formula	symmetry	case	theory	remark	highest zone-center phonon [cm⁻¹]	lab value
HfTiPd2W2	Imm2	-	PET-OMat-S (machine-learned potential)	without LO-TO splitting	282	-
AgLa5S8	No. 216	-	PET-MAD-S 1.6 (machine-learned potential)	without LO-TO splitting	321	-
rock salt zirconium monocarbide	No. 225	uniaxial strain ∥ [111]: +1%	r²SCAN	without LO-TO splitting	407	unstrained ZrC (Fm-3m): zone-centre TO phonon = 13 THz (zone-centre optical mode, TO and LO not distinguished)
BaLu2O4	No. 63	-	r²SCAN	without LO-TO splitting	599	-
CaNiRuSi2	No. 119	-	GGA-PBEsol	without LO-TO splitting	410	-
CaLaPtRh	No. 38	-	GGA-PBEsol	without LO-TO splitting	191	-
zinc blende GeSi	No. 216	-	HSE	without LO-TO splitting	422	Si0.5Ge0.5 (diamond-type random alloy, Fd-3m): highest zone-centre phonon = 490 cm⁻¹ (film, 300 K, Raman scattering)
In2La3S3Se3Y	No. 8	-	GGA-PBEsol	without LO-TO splitting	239	-
Ni4S3Te	No. 6	-	rVV10	without LO-TO splitting	334	-
FeTa2	No. 164	at a pressure of 2.5 GPa	r²SCAN	without LO-TO splitting	231	-
Hg3SSeTe	No. 44	-	r²SCAN	without LO-TO splitting	216	-
HfTi2Au	P4/mmm	on the lattice of HfZr2Au	GGA-PBEsol	without LO-TO splitting	178	-
LiLuNiSn	No. 216	+2% (001) biaxial strain	LDA	without LO-TO splitting	381	-
Ge3NbTi2	No. 187	-	MACE-MPA-0 (machine-learned potential)	without LO-TO splitting	212	-
AsSe2Tl	No. 160	-	LDA	without LO-TO splitting	211	-
AlSnY	No. 187	-	r²SCAN	without LO-TO splitting	331	-
Cl3IPt	No. 12	-2.4% (001) biaxial strain	r2SCAN+D3(BJ)	without LO-TO splitting	329	-
Lu2AsBi	R-3m	+2.4% biaxial strain in the (0001) plane, other dimensions held	HISS	without LO-TO splitting	154	-
SSc2Se	No. 166	-	MACE-MPA-0 (machine-learned potential)	without LO-TO splitting	317	-
wurtzite MgSe	P63mc	-4.5% biaxial strain in the (10-10) plane, other dimensions held	HSE	without LO-TO splitting	325	-
As4BeCdSi2	No. 82	uniaxial ε_[001] = -2.25%, ε⊥ = 0	r²SCAN	without LO-TO splitting	482	-
CuZnAs	P63mc	-	HSE	without LO-TO splitting	231	-
Cd3Mg2Se2Te3	No. 44	at a pressure of 8 GPa	GGA-PBEsol	without LO-TO splitting	353	-
MoPt2	No. 139	-	GGA-PBEsol	without LO-TO splitting	173	-